Cd₃S₂Se in Cm, no. 8, (100) plane strained biaxially by -0.75%
functional: PBEsol
unit cell dimension a: 15.57 Å
b-axis length: 4.157 Å
length of lattice vector c: 9.884 Å
density ρ: 5.162 g/cm3
nearest-neighbor distance averaged over all atoms: 2.539 Å
shortest center-to-vertex distance in the Cd coordination polyhedron: 2.517 Å

Li₂SrTaNbO₇ in Cmcm, no. 63
functional: PBE
remark: doubtful: it includes the strain energy of another functional's geometry
heat of formation: -2.74 eV/atom

WCu5 in P6322
functional: WC
atomic volume: 12.3 A^3/atom

VO₂ in Fm3̄m, no. 225
functional: LDA
atomic volume: 8.4 A^3/atom
lab value: VO2 (P21/c): volume = 9.84 Å³/atom (diffraction)

CaSnPb₂ in P4/mmm, no. 123
functional: LDA
remark: doubtful
mean Fermi speed: 5.396 10⁵ m/s

Co5Pd3Pb2Ge2 in Pmm2, at 4.5 GPa
functional: AM05
magnetic moment: 0.20 Bohr magnetons per atom

Cu in Fm-3m
functional: RPBE
D(E) averaged from about 0.2 eV below to about 0.2 eV above EF: 0.299 states/eV per atom
mean Fermi speed: 11.17 10⁵ m/s
polycrystalline Young's modulus (Hill): 117.7 GPa
second-order elastic constant C11: 146.8 GPa
second-order elastic constant C12: 108.4 GPa
second-order elastic constant C44: 75.85 GPa
lab value: Young's modulus = 117 GPa (fcc), C11 = 168 GPa (fcc, single crystal), C12 = 122 GPa (cubic, 298 K), C44 = 75 GPa (from elastic measurements)

SnSi₅ in Amm2, no. 38
functional: PBE
lowest zone-centre optic mode frequency (negative when imaginary): 38.34 1/cm

Y₂ScInN₄ in R3m, no. 160
functional: PBEsol
atomic volume: 13.1 A^3/atom

SnGe2SiO8 in Immm, +4.5% uniaxial strain along [001]
functional: PBE+D3
electron effective mass: 0.24 m₀

ZrCo6Ge3Si3 in P-6m2, +1.6% uniaxial strain along [1-100]
functional: WC
D(E) averaged from about 0.4 eV below to about 0.4 eV above EF: 0.686 states/eV per atom

NbFeB in Fmmm, no. 69
functional: PBE
heat of formation: -0.17 eV/atom